First-principles data

[MACE-MPA-0 (machine-learned potential)] ErCu2As2 (P-3m1, No. 164): bulk modulus B = 98 GPa
[DFT (PBEsol)] ZrCo5 (F-43m, No. 216): lattice parameter a = 6.619 Å, calculated density = 8.840 g cm⁻³, ⟨d_NN⟩ = 2.462 Å, minimum distance from Zr to its nearest neighbors = 2.746 Å, largest Zr–ligand distance in the first coordination shell = 2.866 Å
[DFT (PBEsol)] Cd4CuO5 (R3m, No. 160), P = 8 GPa: magnetization M = 0.07 μB/atom
[HSE06 hybrid DFT] Mg2PdH4 (I4/mmm, No. 139): computed band gap = 0.00 eV
[DFT (PBEsol)] HfWV2Si4 (Pmm2, No. 25): bulk modulus B = 178 GPa
[r2SCAN meta-GGA] Ga3AlBSb5 (R3m, No. 160): calculated density = 5.294 g cm⁻³, ⟨d_NN⟩ = 2.544 Å, lattice parameter a = 4.224 Å, unit cell dimension c = 52.10 Å, average distance from the Sb site to its first coordination shell = 2.589 Å
[HSE06 hybrid DFT] Pb3HgTe4 (P1): computed direct band gap = 1.219 eV
[PET-OMat-S (machine-learned potential)] Hf2Co3Si4 (P-3m1, No. 164): bulk modulus B = 140 GPa
[BEEF-vdW] Li7Ni2 (P-31m): cell volume per atom = 14.5 Å³/atom
[MACE-MPA-0 (machine-learned potential)] RbVBr3 (P6_3/mmc, No. 194), +0.75% uniaxial deformation along [1-100]: cell volume per atom = 32.9 Å³/atom [expt.: unstrained RbVBr3 (P63/mmc): volume 29.85 Å³/atom (diffraction)]
[r2SCAN+rVV10] Pb2MnTe4 (R-3m, No. 166): D(E) averaged from about 0.2 eV below to about 0.2 eV above E_F = 0.470 states/eV per atom, degree of spin polarisation around E_F = 51.35 %, largest atomic spin magnetic moment = 4.049 μ_B
[r2SCAN meta-GGA] FeNi4Zn3 (P4/mmm), +2% biaxial strain in the (001) plane: computed band gap = 0.00 eV
[r2SCAN meta-GGA] KSmSe2 (R-3m): D(E) averaged from about 0.2 eV below to about 0.2 eV above E_F = 1.264 states/eV per atom, average v_F = 0.462 10⁵ m/s, degree of spin polarisation around E_F = 99.41 %, largest atomic spin magnetic moment = 5.062 μ_B
[DFT (PBEsol)] Y2Zr2Rh3 (R-3m, No. 166), (0001) plane strained biaxially by +1%: D(E) averaged from about 0.2 eV below to about 0.2 eV above E_F = 0.672 states/eV per atom, strain energy = 1.539 meV atom⁻¹, ⟨σ_∥⟩ (tension positive) = 1.307 GPa
[DFT (PBEsol)] InCrGaF6 (C2, No. 5): Voigt–Reuss–Hill shear modulus = 11.31 GPa, polycrystalline Young's modulus (Hill) = 30.21 GPa, largest atomic spin magnetic moment = 3.226 μ_B, polycrystalline Poisson's ratio ν (Hill average) = 0.336, isotropic aggregate V_P = 3.414 km s⁻¹, isotropic aggregate V_S = 1.696 km s⁻¹
[HSE12s] AlAuB4 (P6/mmm, No. 191): D(E) averaged from about 0.2 eV below to about 0.2 eV above E_F = 0.103 states/eV per atom